DFT results

At the r2SCAN+rVV10 level, Cu3Ga3Al2P2Se6 [I-43m, no. 217] shows a formation energy from the elements of -0.6 eV atom⁻¹.
At the r2SCAN+U level, CaFe(CO3)2 [P-1] shows a formation energy from the elements of -2.1 eV atom⁻¹.
According to DFT-r2SCAN, Mg2CoO4 [Fd-3m] has a formation energy from the elements of -2.1 eV atom⁻¹.
According to r2SCAN+rVV10, MgSiO2(TeO3) [C2/c] has a formation energy from the elements of -2.4 eV atom⁻¹.
According to DFT-r2SCAN, Zr2W3B3 [P2_1/m, no. 11] has a formation energy from the elements of -0.6 eV atom⁻¹.
At the r2SCAN+U level, CuAl2O4 [I41/amd] shows a formation energy from the elements of -2.6 eV atom⁻¹. Experimentally, CuAl2O4 (Fd-3m) has a formation enthalpy of -1824 kJ/mol (powder, DSC of the reaction with CO).
According to r2SCAN+rVV10, AgGaSnO2 [P2/m, no. 10] has a formation energy from the elements of -1.3 eV atom⁻¹.
At the DFT-r2SCAN level, Re3Fe2B [P6_3/mmc, no. 194] shows a formation energy from the elements of 0.1 eV atom⁻¹.
At the DFT-r2SCAN level, NbF3 [I4/m, no. 87] shows a formation energy from the elements of -3.0 eV atom⁻¹.
At the DFT-r2SCAN level, ZnFe2S4 [Pmn2_1, no. 31] shows a formation energy from the elements of -0.6 eV atom⁻¹.
According to r2SCAN+rVV10, Ag4ZnS3 [P1, no. 1] has a formation energy from the elements of -0.3 eV atom⁻¹.
According to r2SCAN+U, TiWF6 [P-1, no. 2] has a formation energy from the elements of -3.1 eV atom⁻¹.
According to DFT-r2SCAN, Sr3VSb3 [C2/m, no. 12] has a formation energy from the elements of -1.0 eV atom⁻¹.
According to DFT-r2SCAN, ScNb2N3 [C2/m] (no spin) has a formation energy from the elements of -1.5 eV atom⁻¹.
At the DFT-r2SCAN level, Ti2P [Pnma] shows a formation energy from the elements of -1.2 eV atom⁻¹.
According to DFT-r2SCAN, Co3Pt [Pmm2] has a formation energy from the elements of 0.0 eV atom⁻¹.